Calculated properties

Compound	Symmetry	Case	experimental value	Functional	Calculated band gap [eV]
Hf2NbTiO8	P-42m, #111	+1.5% biaxial strain parallel to (001)	-	DFT (PBEsol)	0.00
NbS2	Pa-3	at 8 GPa	NbS2 (phase not stated) at ambient pressure: band gap = 0 eV (a metal, no gap)	SCAN	0.00
YInGa2Al2N6	Cm	-	-	HSE06@PBE	2.75
rock salt AgCl	-	-	band gap = 3.0 eV	GW (G₀W₀@PBE)	2.14
Pb2SSeTe2	C2/m	-	-	DFT (PBE)	0.00
Ag3PTe4	I-42m, #121	-	-	HSEsol	0.49
LiInO2	P6_3/mmc, #194	-	LiInO2 (I41/amd): optical gap = 4.0 eV (from a Tauc plot, at an unstated temperature, by diffuse reflectance, on a powder)	revPBE	2.07
Mg4Zn3O7	R3m, #160	+0.5% biaxial strain parallel to (0001)	-	mBJ	4.17